Calculated properties

PET-OMAD-S (machine-learned potential) gives CaGa₄ [Fmmm, no. 69] a mean atomic volume of 19.6 A^3/atom.

r²SCAN gives KTaO₃ [Pm-3m, no. 221] ((001) in-plane biaxial strain of -1.2%) a mean atomic volume of 12.5 A^3/atom. As measured, unstrained KTaO3 (Pm-3m) has a volume of 12.69 Å³/atom (298 K, diffraction).

GGA-PBEsol gives AlB₂N₂P [I-4m2, no. 119] a mean atomic volume of 9.3 A^3/atom.

Stillinger-Weber (force field) predicts that wurtzite ZnS [P6₃mc, no. 186] ((0001) in-plane biaxial strain of +0.8%) has a mean atomic volume of 19.9 A^3/atom. As measured, unstrained ZnS (P63mc) has a volume of 19.81 Å³/atom (diffraction).